Experimentally, unstrained C6Cl4O2 (P21/c) has a volume of 16.71 Å³/atom (123 K, diffraction). Within r2SCAN+D3(BJ), chloranil (C₆Cl₄O₂) ((001) biaxial strain, ε = +1.5%) is found to have a volume of 17 Å³/atom.
Within rev-vdW-DF2, trigonal ZrSn₂S₆ (space group P-31c) is found to have a volume of 23 Å³/atom.
tetragonal MgCdPbHgSe₄ (space group I-4) (at 1.5 GPa) was studied in DFT (PBEsol), where its volume equals 29 Å³/atom.
As measured, unstrained NaAlSe2 (C2/c) has a volume of 24.88 Å³/atom (diffraction). tetragonal NaAlSe₂ (space group I-42d) (uniaxial strain ∥ [110]: +1.6%) was studied in HSE06 hybrid DFT, where its volume equals 26 Å³/atom.
tetragonal Pb₃CdSSe₃ (space group P4mm) ((001) biaxial strain, ε = -0.5%) was studied in vdW-DF2, where its volume equals 30 Å³/atom.
orthorhombic Sc₂O₂Se (space group Immm) was studied in MACE-MPA-0 (machine-learned potential), where its volume equals 17 Å³/atom.
Within SevenNet-l3i5 (machine-learned potential), VCo7 (space group P-6m2) is found to have a volume of 11 Å³/atom.
monoclinic C₂₀H₁₂Br₂N₄O₄ (space group Cc) was studied in rVV10, where its volume equals 11 Å³/atom.
rhombohedral Y₃HfZn₂Al₆ (space group R3m) was studied in DFT (PBEsol), where its volume equals 19 Å³/atom.
Within GFN1-xTB (tight binding), trigonal WSSe (space group P3m1) (P3m1 site ordering, fraction of unlike pairs = 13%) (remark: doubtful: it relaxed to a cell whose proportions differ from the given one's by over 8%) is found to have a volume of 18 Å³/atom.
hexagonal Ti₂PtAl₃ (space group P6₃/mmc) ((0001) biaxial strain, ε = +3%) was studied in EAM (force field), where its volume equals 17 Å³/atom.
Within DFT (PBEsol), monoclinic AgSn₂InTe₄ (space group P2/m) is found to have a volume of 28 Å³/atom.
Experimentally, C4H8Cl2N8Zn (P21/c) at ambient pressure has a volume of 12.12 Å³/atom (293 K, diffraction). monoclinic C₄H₈Cl₂N₈Zn (space group P2₁/c) (at 3 GPa) was studied in r2SCAN+rVV10, where its volume equals 10 Å³/atom.
Within r2SCAN+D3(BJ), orthorhombic La₄HF₃Cl₈ (space group Imm2) (at 1.5 GPa) is found to have a volume of 22 Å³/atom.
orthorhombic PtPdGe₂ (space group Pmn2₁) was studied in r2SCAN meta-GGA, where its volume equals 16 Å³/atom.
triclinic C₄H₁₅B₁₁Br₆Pb (space group P-1) was studied in r2SCAN+D3(BJ), where its volume equals 14 Å³/atom.